| compound | symmetry | functional | c33 [GPa] | c44 [GPa] | c66 [GPa] | experiment |
|---|---|---|---|---|---|---|
| AlGdO3 perovskite | Pnma, No. 62 | revPBE+D3 | 366 | 137 | 150 | - |
| ZrSiO4 | I41/amd | PBE+D3 | 449 | 103 | 46.2 | C33 = 490 GPa (zircon, single crystal, nonmetamict), C44 = 113.3 GPa (zircon), C66 = 48.5 GPa (ultrasonic pulse superposition and phase comparison) |